Computed values

compound & space group & system & experiment & functional & remark & result \\
\hline
MgS & P6$_3$/mmc & - & MgS (Fm-3m): formation enthalpy -82.2 kcal/mol (marked doubtful in source) & r2SCAN+rVV10 & - & E$_f$ -1.6 eV/atom \\
L12 ZrAl$_3$ & Pm-3m & - & - & PBE & - & net spin moment 0.0 μ_B/atom \\
Fe$_2$TeO$_6$ & P-31c & - & Fe2TeO6 (P42/mnm): volume 10.69 Å³/atom (diffraction) & the learned potential PET-OMATPES, at its own relaxed structure and not DFT's & - & mean atomic volume of the MLFF-optimized structure 10.56 Å3/atom; MLIP formation energy (MLIP-relaxed structures) -1.334 eV/atom; energy relative to competing phases from a machine-learning potential at its own optimized geometries 55 meV/atom \\
La$_3$V$_4$O$_{12}$ & Im-3 & - & - & PBE & - & maximum on-site magnetic moment 0.62 Bohr magnetons; magnetization 0.00 T; spin polarization ratio at the Fermi energy (absolute value) 0.0 %; E(lowest non-FM order) − E(FM) -24.3 meV per magnetic atom \\
LaBi$_3$Fe$_4$O$_{12}$ & Pm & transition: Néel & - & r2SCAN linear response & - & mean-field Néel temperature T_N from linear-response theory 836 K; paramagnetic Curie temperature θ$_p$ from linear-response theory -794 K; energy width of the spin-wave dispersion from a linear-response (LR) calculation 96 meV; spin-wave speed c from linear-response exchange parameters 33.3 km/s \\
TiMoBr$_2$Cl$_4$ & C2 & - & - & r2SCAN+U+rVV10 & - & cell volume per atom 26 Å3/atom \\
Rh$_2$O$_3$ & P2$_1$/m & - & Rh2O3 (III, Pbca): band gap 1.2 eV & r2SCAN & - & calculated direct gap E$_g$^dir 1.13 eV \\
NiZr$_2$S$_4$ & C2/m & - & - & r2SCAN & - & E$_f$ -1.5 eV/atom \\
double perovskite Cs$_2$CuInBr$_6$ & - & - & - & HSEsol & - & cell volume per atom 30 Å3/atom \\
Ba$_2$FeUO$_6$ & Fm-3m & - & volume 14.61 Å³/atom (diffraction) & r2SCAN+U & - & cell volume per atom 15 Å3/atom \\
LiMoF5 & P4/n & - & - & r2SCAN & - & maximum on-site magnetic moment 1.04 Bohr magnetons; magnetization 0.00 T; E(lowest non-FM order) − E(FM) -55 meV per magnetic atom \\
LuAgSe$_2$ & P-42$_1$m & - & - & r2SCAN+D4 & - & net spin moment 0.0 μ_B/atom \\
Heusler CuAuZn2 & Fm-3m & - & - & r2SCAN & - & E$_f$ -0.2 eV/atom \\
Fe$_2$VO$_5$ & C2/c & - & - & r2SCAN+U & - & maximum spin polarization of the current over all directions 0.0 %; maximum altermagnetic splitting ΔE$_{max}$ 0.00 eV; average altermagnetic spin splitting 0.000 eV; energy by which the lowest altermagnetic ordering is favored over its best non-AM competitor -11.9 meV per magnetic atom \\
Zr$_{15}$O$_2$ & P-31m & - & - & r2SCAN & - & E$_f$ -0.7 eV/atom \\
Cs$_2$ZnMnF$_6$ & P4/mmm & - & - & r2SCAN+U & - & net spin moment 0.0 μ_B/atom \\
tetragonal spinel NiCr$_2$O$_4$ & - & - & NiCr2O4 (spinel, Fd-3m): density 5.27 g/cm³ & PBE+U & - & D$_{calc}$ 5.04 g cm⁻³ \\
PbGd$_4$O$_4$Br & P4$_2$/mmc & - & - & r2SCAN+rVV10 & - & D$_{calc}$ 8.18 g cm⁻³; E$_{coh}$ 6.29 eV/atom; N(E$_F$) 0.129 per eV per atom \\
CaN2 & I4/mmm & - & - & r2SCAN & - & D$_{calc}$ 2.92 g cm⁻³; E$_{compound}$ − E$_{competing}$ phases -71 meV/atom; E$_{coh}$ 4.53 eV/atom \\
Rb$_3$Mg$_2$HgBi$_3$ & Pmmn & - & - & r2SCAN+rVV10 & - & net spin moment 0.0 μ_B/atom \\
Be$_7$Se$_2$Br$_{10}$ & C222 & - & - & PBE & - & cell volume per atom 23 Å3/atom \\
Cs$_2$GdCl$_5$ & Cmcm & - & - & r2SCAN+rVV10 & the crystal is unstable & ΔE$_{rxn}$ for hydrolytic decomposition yielding HCl -0.34 eV per H₂O \\
ScFeC$_2$ & P4/nmm & double counting: fixed, kelvin: 600 & - & PBEsol+DMFT at 600 K with a fixed double counting, paramagnetic & - & energy gap from paramagnetic DMFT 0.0 eV; m*/m$_{band}$ (DMFT) 2.2; Sommerfeld coefficient γ per formula unit from DMFT 19.9 mJ/(mol K²); DMFT local moment m$_{loc}$ on long timescales 0.9 Bohr magnetons; DMFT instantaneous local magnetic moment 1.96 Bohr magnetons \\
LiVF$_3$ & Cmc2$_1$ & - & - & r2SCAN+U & - & net spin moment 0.0 μ_B/atom \\
LiMoSe$_2$ & P-1 & - & - & r2SCAN & - & D$_{calc}$ 6.11 g cm⁻³; E$_{compound}$ − E$_{competing}$ phases 67 meV/atom; E$_{coh}$ 3.97 eV/atom \\
NbBeB & P6$_3$/mmc & - & - & PBEsol & - & D$_{calc}$ 6.30 g cm⁻³; N(E$_F$) 0.13 per eV per atom \\
BaLa$_2$ThO$_6$ & P-3m1 & gap: HSE06, wavelength: 589, thickness: 500 & - & r2SCAN with independent particles and HSE06's gap, at 589 nm & - & index of refraction at λ = 589 nm (if hν is below the direct bandgap) 2.05; Δn at 589 nm (for hν < direct E$_g$) 0.007 \\
LiAgFeF6 & C2/c & - & - & r2SCAN & - & D$_{calc}$ 4.35 g cm⁻³; E$_{compound}$ − E$_{competing}$ phases 5 meV/atom; E$_{coh}$ 3.91 eV/atom \\
La$_2$AlGe$_2$ & Amm2 & - & - & r2SCAN & - & E$_f$ -0.8 eV/atom \\
ScPd$_2$CuAu$_6$ & Cmmm & - & - & r2SCAN & - & E$_f$ -0.3 eV/atom \\
LaMgAuSb2 & P3m1 & - & - & r2SCAN+rVV10 & - & cell volume per atom 28 Å3/atom \\
LaAsOSe$_2$ & P2$_1$/m & - & - & r2SCAN & - & net spin moment 0.0 μ_B/atom \\